MnFeF5·2H2O (Imma): calculated and measured properties

Net moment
- expt.: 0.192 μB (saturation moment per atom, powder, spontaneous moment, low temperature, magnetization)
- calculated, r2SCAN+U: 0 μB/atom

Curie-Weiss temperature
- expt.: -267 K (powder, magnetic susceptibility)
- calculated, r2SCAN+U: -365 K

Volume
- expt.: 10.21 Å³/atom (diffraction)
- expt.: 10.67 Å³/atom (diffraction)
- calculated, r2SCAN+U: 10.56 Å³/atom